Calculated properties

compound & space group & system & theory & remark & net spin moment [μB/atom] & measured \\
\hline
Fe7Pt8Ni & Cmmm & at a pressure of 16 GPa & GGA-PBEsol & - & 1.41 & - \\
Ba4Co2In2O9 & Fmmm & - & r²SCAN & - & 0.00 & - \\
PdPt2Ni & Pmmm & uniaxial strain ∥ [010]: -2.4% & LDA & - & 0.00 & - \\
MnNi2Sb & P42/mmc & - & GGA-PBE & not the ground state & 1.05 & MnNi2Sb (Fm-3m): saturation moment per atom 0.925 μB (low-temperature magnetization) \\
TiVO4 & Cmmm & (010) in-plane biaxial strain of +1%, no out-of-plane cell relaxation & GGA-PBEsol & - & 0.17 & - \\
CaNiSi2O6 & C2/c & - & WC & - & 0.20 & - \\
rhombohedral BiFeO3 & - & uniaxial strain ∥ [11-20]: -0.5% & GGA-PBE & not the ground state & 0.78 & BiFeO3 (perovskite): saturation moment per atom 0.01 μB (in a saturating field, 5 K, weak ferromagnetism of canted antiferromagnet, epitaxial film, SQUID magnetometry) \\
HfMoZrWO8 & P2 & - & GGA-PBEsol & - & 0.28 & - \\
MnRhNiSn & F-43m & - & GGA-PBE & - & 1.06 & MnRhNiSn (L2_1 Heusler, Fm-3m): saturation moment per atom 1.01 μB \\
B2 CoSi & - & - & MS2 & - & 0.46 & - \\
Mn3Al & I4/mmm & -2% biaxial strain in the (001) plane & GGA-PBEsol & - & 0.39 & - \\
CrSnTe3 & - & sheet & LDA & - & 0.60 & - \\
NdOI & P4/nmm & at 8 GPa & r²SCAN & - & 1.00 & - \\
GeV2Te4 & I-4m2 & in the unit cell of GeSb2Te4 & GGA-PBE & - & 0.57 & - \\
TiNbMn4 & P-3m1 & - & GGA-PBE & - & 0.00 & - \\
Fe6Co5Ni & Pmmm & strained +3% in shear between [010] and [100] & GGA-PBEsol & - & 2.14 & - \\
KCr2O4 & Pnma & - & PBE+U & - & 0.71 & - \\
KNaNiF4 & Fmm2 & at a pressure of 2.5 GPa & LDA & - & 0.00 & - \\
CrCl3 & - & 2D sheet, biaxial strain ε∥ = +1% & LDA & - & 0.75 & - \\
MnNiP2S6 & C2 & (001) in-plane biaxial strain of -3.6%, no out-of-plane cell relaxation & LDA & - & 0.30 & - \\
Mn2FeNi & P4/mmm & -0.75% isotropic strain within the (100) plane & GGA-PBE & - & 1.83 & - \\
HfNi5 & F-43m & uniaxial strain ∥ [110]: +3% & SCAN & doubtful & 0.27 & - \\
CsMn2P2 & I4/mmm & - & PW91 & - & 0.70 & - \\
Li4VCr3O8 & C2 & - & PBE+U & - & 0.06 & - \\